{"compound": "orthorhombic Mg2Cd3S5", "space_group": "No. 44", "system": "+2% biaxial strain in the (100) plane", "method": "r2SCAN meta-GGA", "lowest zone-centre optic mode frequency (negative when imaginary) [cm-1]": 43.93, "average electronic part of the relative permittivity": 4.702, "directionally averaged long-wavelength refractive index": 2.168}
{"compound": "monoclinic Ti4CuAgAl6", "space_group": "No. 12", "method": "rev-vdW-DF2", "density of states N(E) averaged over approximately EF ± 0.4 eV [states/eV per atom]": 0.534}
{"compound": "TiAg2", "space_group": "P4/nmm", "method": "HSE06 hybrid DFT", "density of states N(E) averaged over approximately EF ± 0.2 eV [states/eV per atom]": 0.425}
{"compound": "cubic Sc6AlGaN2", "space_group": "No. 225", "method": "HSE06 hybrid DFT", "V/N [Å^3/atom]": 16.8}
{"compound": "rhombohedral Hf2VMo2", "space_group": "No. 166", "method": "DFT (PBEsol)", "density of states N(E) averaged over approximately EF ± 0.2 eV [states/eV per atom]": 1.100, "GH [GPa]": 50.81, "Hill Young's modulus EH [GPa]": 138.0, "single-crystal elastic constant C11 [GPa]": 218.9, "single-crystal elastic constant C12 [GPa]": 127.3, "single-crystal elastic constant C13 [GPa]": 125.7}
{"compound": "monoclinic Hg3PClI2", "space_group": "No. 6", "method": "DFT (PBEsol)", "remark": "doubtful", "average electronic part of the relative permittivity": 8.799, "directionally averaged long-wavelength refractive index": 2.966}
{"compound": "monoclinic SrAu2GeS2Se2", "space_group": "No. 5", "method": "DFT (PBEsol)", "formation energy per atom [eV/atom]": -0.65}
{"compound": "monoclinic Rb2HOBr", "space_group": "No. 11", "system": "-0.5% uniaxial strain along [001]", "method": "DSH", "calculated minimum vertical band gap [eV]": 7.581}
{"compound": "VPt", "space_group": "P4/mmm", "method": "DFT (PBEsol)", "lowest zone-centre optic mode frequency (negative when imaginary) [cm-1]": 175.1}
{"compound": "tetragonal CaAcGaO4", "space_group": "No. 107", "system": "on the lattice of SrAcGaO4", "method": "r2SCAN meta-GGA", "remark": "without LO-TO splitting", "maximum zone-center phonon frequency (no LO-TO splitting) [cm-1]": 612}
{"compound": "monoclinic Pb2Sn2SeSTe2", "space_group": "No. 6", "method": "vdW-DF-cx", "V/N [Å^3/atom]": 29.2}
{"compound": "cubic In4As3N", "space_group": "No. 221", "method": "HISS", "calculated band-gap energy [eV]": 0.00}
{"compound": "MgZn4SSe4", "space_group": "R3m", "method": "PET-OMAD-S (machine-learned potential)", "lowest zone-centre optic mode frequency (negative when imaginary) [cm-1]": 33.24}
{"compound": "AlB2-type ZrB2", "method": "DFT-LDA", "V/N [Å^3/atom]": 9.9, "experiment": "volume = 10.18 Å³/atom (diffraction)"}
{"compound": "LiTi2C", "space_group": "R3m", "method": "rev-vdW-DF2", "density of states N(E) averaged over approximately EF ± 0.2 eV [states/eV per atom]": 0.913, "mean magnitude of the group velocity on the Fermi surface [10⁵ m/s]": 1.901}
{"compound": "trigonal Ti2TaMo3", "space_group": "No. 156", "method": "DFT (PBEsol)", "lowest zone-centre optic mode frequency (negative when imaginary) [cm-1]": 139.2, "300 K lattice-scattering resistivity in the basal plane [μΩ·cm]": 25.11, "ρc (phonon-limited, 300 K) [μΩ·cm]": 21.21, "electron-phonon interaction constant lambda": 0.530, "average distance an electron travels between collisions at room temperature [nm]": 3.809}
{"compound": "trigonal Sn3TeS2Se3", "space_group": "No. 156", "method": "r2SCAN+D3(BJ)", "lowest zone-centre optic mode frequency (negative when imaginary) [cm-1]": 16.89}
{"compound": "rhombohedral In2Ga2PAs3", "space_group": "No. 160", "method": "DFT-LDA", "remark": "without LO-TO splitting", "maximum zone-center phonon frequency (no LO-TO splitting) [cm-1]": 328}
{"compound": "trigonal MgPb3S4", "space_group": "No. 156", "method": "vdW-DF-cx", "formation energy per atom [eV/atom]": -0.74}
{"compound": "orthorhombic W2TiMoSe8", "space_group": "No. 25", "method": "HSEsol+SOC", "calculated band-gap energy [eV]": 0.00}
{"compound": "orthorhombic BrF5", "space_group": "No. 36", "system": "at 1.5 GPa", "method": "rVV10", "remark": "without LO-TO splitting", "maximum zone-center phonon frequency (no LO-TO splitting) [cm-1]": 616}
{"compound": "hexagonal AgCuAl", "space_group": "No. 187", "method": "HSE06 hybrid DFT", "remark": "without LO-TO splitting", "maximum zone-center phonon frequency (no LO-TO splitting) [cm-1]": 278}
{"compound": "NiAs-type MgTe", "space_group": "No. 194", "system": "-3% biaxial strain in the (11-20) plane", "method": "HISS+SOC", "calculated minimum vertical band gap [eV]": 2.922, "experiment": "unstrained MgTe (F-43m): band gap = 3.67 eV (2 K)"}
{"compound": "monoclinic Ge2Sn2TeSSe2", "space_group": "No. 8", "method": "vdW-DF-cx", "V/N [Å^3/atom]": 25.4}